Formula; Symmetry; Case; Theory; Computed band gap [eV]; observed
ordered Sn₀.₃₁₂₅Ge₀.₆₈₇₅; #25; -1.5% isotropic strain within the (010) plane; DFT (r2SCAN); 0.00; -
Cd₂AsBr; -; nanosheet, +1.6% in-plane uniaxial strain perpendicular to the shortest lattice vector; LDA (VWN); 0.00; -
GeSiO4; Cmmm; -; hybrid DFT (HSE06); 5.12; -
tin dioxide; #227; -; GW (G₀W₀@PBE); 4.02; SnO2 (rutile, P42/mnm): band gap = 3.8 eV (powder, UV-vis-NIR diffuse reflectance)
wurtzite cadmium sulfide; #186; uniaxially strained by -1% along [112̄0]; PBE+D3(BJ); 1.12; unstrained CdS (P63mc): band gap = 2.42 eV
KNaAl₂Te₄; #97; ε = +3% along [001], all other strain components zero; vdW-DF-cx; 1.48; -
wurtzite indium phosphide; #186; -; DFT (r2SCAN); 0.92; InP (P63mc): band gap = 1.42 eV (nanostructure, 300 K, photoluminescence)
ordered W₀.₂₅Mo₀.₇₅Se₂; #25; +0.75% isotropic strain within the (010) plane; HSE06@PBE; 1.30; -